Simulation summary

monoclinic NaNiO₂ by LDA+U → max. atomic spin moment m_s 1.041 μB [experiment: ordered moment = 1 μB (monoclinic Jahn-Teller distorted layered structure, powder, for Ni, neutron diffraction)]